{"compound": "eta-AuSn₄ (001) surface", "space_group": "No. 68", "system": "slab thickness = 6.7 Å", "method": "DFT (PBE)", "DOS near EF (about ±0.2 eV) [states/eV per atom]": 0.559}
{"compound": "β-TiCl3", "space_group": "P63/mcm", "system": "Mn substituting for Ti, 1 in 6", "method": "rev-vdW-DF2", "ΔE_sub [eV]": 2.14}
{"compound": "orthorhombic ordered Mg₀.₅Zn₀.₅O (010) surface", "space_group": "No. 26", "system": "slab thickness = 5.6 Å", "experiment": "Mg0.5Zn0.5O (alloy, P63mc): band gap 4.5 eV (film)", "method": "HSE06@PBE", "calculated minimum direct energy gap [eV]": 3.804}
{"compound": "TaMo2S5Se", "space_group": "Cm", "method": "PBE+D3(BJ)", "average volume per atom [A^3/atom]": 17.9}
{"compound": "monoclinic W₃Ge₂Si₄ (110) surface", "space_group": "No. 12", "system": "slab thickness = 7.6 Å", "method": "DFT (r2SCAN)", "DOS near EF (about ±0.2 eV) [states/eV per atom]": 0.429}
{"compound": "beta-Ge3N4", "space_group": "P63/m", "method": "HSE06@PBE", "calculated minimum direct energy gap [eV]": 3.261}
{"compound": "trigonal Ca₉SnGe₂O₃", "space_group": "No. 164", "method": "DFT (LDA)", "remark": "doubtful: it includes the strain energy of another functional's geometry", "enthalpy of mixing ΔH_mix from the Pm-3m end members Ca₃SnO and Ca₃GeO [meV per atom]": 2.706}
{"compound": "tetragonal ordered Mg₀.₅Zn₀.₅Al₂O₄", "space_group": "No. 119", "system": "Pb replacing Al (PbAl), 1 in every 8 substituted", "method": "DFT (PBE)", "remark": "doubtful", "M_tot per cell [Bohr magnetons]": 0.175, "maximum local spin moment [Bohr magnetons]": 0.045}
{"compound": "triclinic MnSb₂F₁₂", "space_group": "No. 2", "system": "2D sheet, number of layers: 2", "method": "rVV10", "remark": "doubtful", "direction-averaged hole mass mh (harmonic mean) [mₑ]": 3.010}
{"compound": "Sn3Ge5", "space_group": "P-43m", "method": "CHGNet 0.3.0 (machine-learned potential)", "enthalpy of mixing ΔH_mix with respect to pure Fd-3m tin and Fd-3m germanium [meV per atom]": 10.34}
{"compound": "orthorhombic AlW₂ (001) surface", "space_group": "No. 69", "system": "slab thickness = 6.5 Å", "method": "DFT (PBEsol)", "average distance from each atom to its closest neighbor [Å]": 2.656, "slab thickness between the outermost nuclei [Å]": 4.275, "shortest nearest-neighbor distance [Å]": 2.656}
{"compound": "orthorhombic BaSrBi (010) surface", "space_group": "No. 44", "system": "slab thickness = 10.4 Å", "method": "DFT (r2SCAN)", "work function φ [eV]": 2.25}
{"compound": "YScO3", "space_group": "P21/m", "system": "(010) surface, 3.7 Å film", "method": "DFT (r2SCAN)", "calculated minimum direct energy gap [eV]": 4.180}
{"compound": "trigonal ordered Mg₀.₂₅Cd₀.₂₅Zn₀.₅O", "space_group": "No. 156", "system": "neutral Mg vacancy (VMg), 32-atom simulation cell, with respect to the elemental phases", "method": "MACE-MPA-0 (machine-learned potential)", "E_f [eV]": 7.13}
{"compound": "zinc-blende GaSb", "system": "Cd replacing Ga (CdGa), 25% Cd doping", "method": "LDA (VWN)", "remark": "doubtful", "M_tot per cell [Bohr magnetons]": 0.000, "maximum local spin moment [Bohr magnetons]": 0.000}
{"compound": "trigonal ordered CuIn₀.₇₅Ga₀.₂₅O₂", "space_group": "No. 164", "system": "neutral In vacancy (VIn) (site 2 of 2), 48-atom simulation cell, with respect to the elemental phases", "method": "DFT (PBEsol)", "E_f [eV]": 6.07}
{"compound": "tetragonal Ru₂ZnSi", "space_group": "No. 123", "system": "Fe replacing Ru (FeRu), 12.5% Fe doping", "method": "DFT (PBE)", "DOS near EF (about ±0.4 eV) [states/eV per atom]": 0.703, "spin polarisation of the electronic states near the Fermi level [%]": -20.92, "M_tot per cell [Bohr magnetons]": 2.853, "maximum local spin moment [Bohr magnetons]": 2.134}
{"compound": "hexagonal NaHg₂ (10-10) surface", "space_group": "No. 191", "system": "slab thickness = 4.5 Å", "method": "DFT (PBE)", "work function φ [eV]": 3.40}
{"compound": "rhombohedral Sb₂S₃", "space_group": "No. 166", "system": "2D sheet, 1L", "method": "PBE+D3(BJ)", "average distance from each atom to its closest neighbor [Å]": 2.705, "separation of the outermost nuclei along the surface normal [Å]": 6.506, "length of lattice vector a [Å]": 3.870}
{"compound": "MgTe", "system": "(001)-oriented slab, about 12 Å thick, with selenium in place of the outermost tellurium", "method": "HSE06@PBE", "conduction band minimum below the vacuum level [eV]": 3.53}
{"compound": "tetragonal AgO₄I (100) surface", "space_group": "No. 121", "system": "slab thickness = 7.8 Å", "experiment": "bulk AgO4I (I41/a): optical gap 1.69 eV (powder, direct, UV-vis diffuse reflectance)", "method": "hybrid DFT (HSE06)", "calculated band gap [eV]": 1.49}
{"compound": "tetragonal In₃P₂Sb (100) surface", "space_group": "No. 119", "system": "slab thickness = 6.5 Å", "method": "DFT (PBEsol)", "ionization potential (IP) [eV]": 4.70}
{"compound": "cubic PtIn₂", "space_group": "No. 225", "system": "Sb replacing In (SbIn), 1 in every 16 substituted", "method": "PET-OMat-S (machine-learned potential)", "ΔE_sub [eV]": 0.19}
{"compound": "corundum-type In2O3", "space_group": "R-3c", "system": "(0001) surface, 9.6 Å film", "experiment": "In2O3 (Ia-3): ionisation energy 8.15 eV", "method": "PBEsol+D3(BJ)", "ionization potential (IP) [eV]": 7.08}